First-principles data

With DFT-r2SCAN, we obtain for tetragonal Ti₂HfSr₃O₉ (#123) ((100) in-plane biaxial strain of -1%) an average electron effective mass of 0.67 m_0.

Calculations on GaBP2 (R3m) with DFT-PBEsol (remark: without LO-TO splitting) yield a highest phonon wavenumber at q = 0 (without LO–TO splitting) of 722 1/cm.

With DFT-PBEsol, we obtain for tetragonal Hf₂LaKO₆ (#121) (uniaxial [001] strain of +3%) a mean atomic volume of 13.6 A^3/atom.

Calculations on Al3PN2 (Cmc21) with DFT-PBE yield an average electron effective mass of 0.39 m_0.

As measured, unstrained CuSe (P63/mmc) has a volume of 19.31 Å³/atom (diffraction). With PBE+D3(BJ), we obtain for tetragonal cupric selenide (#129) ((001) in-plane biaxial strain of +0.8%) a mean atomic volume of 18.2 A^3/atom.

With PET-OMat-S (machine-learned potential), we obtain for orthorhombic Sn₂AgAu (#51) (remark: without LO-TO splitting) a highest phonon wavenumber at q = 0 (without LO–TO splitting) of 180 1/cm.

With DFT-HSE06, we obtain for trigonal Al₃Sc₂BN₆ (#156) a calculated band gap of 3.44 eV.

With DFT (LDA), we obtain for tetragonal Hg₄CI₄ (#139) a density of states within about 0.2 eV of the Fermi energy of 0.414 states/eV per atom.

With DFT-PBEsol, we obtain for rhombohedral Ti₂SnMnO₆ (#146) a mean atomic volume of 11.3 A^3/atom.

Calculations on monoclinic PtSn₂S₅Se (#8) with PBE+D3(BJ) yield a cell length a of 18.94 angstrom, a lattice parameter b of 3.678 angstrom, a lattice parameter c of 5.546 angstrom, a density of 5.777 g/cm3, a mean nearest-neighbour (NN) spacing of 2.476 angstrom and a cell angle beta (conventional cell) of 90.75 °.

With PBE+D3(BJ), we obtain for WReSe4 (Cm) (+0.8% biaxial strain in the (100) plane) a cell length a of 12.93 angstrom, a lattice parameter b of 3.260 angstrom, a lattice parameter c of 5.731 angstrom, a density of 9.545 g/cm3, a mean nearest-neighbour (NN) spacing of 2.516 angstrom and a shortest Re–X distance (X in the first shell) of 2.493 angstrom.

With DFT-PBE, we obtain for rhombohedral Ga₃PbCo₃Mn (#146) a magnetic moment of 0.65 μB per atom.

With DFT-PBEsol, we obtain for Sc2InN3 (C2/m) (C2/m order with 50% unlike pairs) (remark: doubtful: it includes the strain energy of another functional's geometry) an E_rel (reference: C2/m ordering, 44% unlike pairs) of 5.849 meV per atom.

Calculations on orthorhombic WNb₂Hf₃N₆ (#65) (external pressure of 5 GPa) with DFT-PBEsol yield a d_max from N to its first coordination shell of 2.214 angstrom and a volume strain εV of -1.510 %.

With PW91, we obtain for rhombohedral Sc₂BiLuO₆ (#155) an average electron effective mass of 0.54 m_0.

With DFT-r2SCAN, we obtain for zinc-blende SiGe (F-43m) (at 6 GPa) a mean atomic volume of 20.0 A^3/atom.

Calculations on a free-standing 2D crystal of MoWO₆ with DFT-HSE06 (remark: doubtful) yield an EA of 7.31 eV.

With WC, we obtain for wurtzite aluminum monophosphide (#186) ((11-20) in-plane biaxial strain of -3.6%) a mean atomic volume of 19.8 A^3/atom.

With MEAM (force field), we obtain for orthorhombic Fe₃Mn (#65) a mean atomic volume of 11.9 A^3/atom.

With DFT-PBEsol, we obtain for Y2ScAlN4 (P2/m) (remark: without LO-TO splitting) a highest phonon wavenumber at q = 0 (without LO–TO splitting) of 637 1/cm.

With revTPSS, we obtain for beta-MoGe2 (I4/mmm) (+0.5% biaxial strain in the (001) plane) a density of states within about 0.2 eV of the Fermi energy of 0.201 states/eV per atom and a Fermi-surface average of vF of 3.988 10⁵ m/s.

As measured, unstrained GaAs (sphalerite, F-43m) has a band gap of 1.42 eV (298 K). Calculations on zinc-blende GaAs (F-43m) (-1% biaxial strain in the (110) plane) with GW (G0W0 from PBE) yield a calculated Eg (direct) of 1.422 eV.

With optB88-vdW, we obtain for orthorhombic Al₅InSb₆ (#25) (remark: doubtful: it includes the strain energy of another functional's geometry) an enthalpy of formation of -0.21 eV atom⁻¹.

Calculations on trigonal CdMgS₂ (#156) (external pressure of 8 GPa) with mBJ yield a calculated Eg (direct) of 3.770 eV.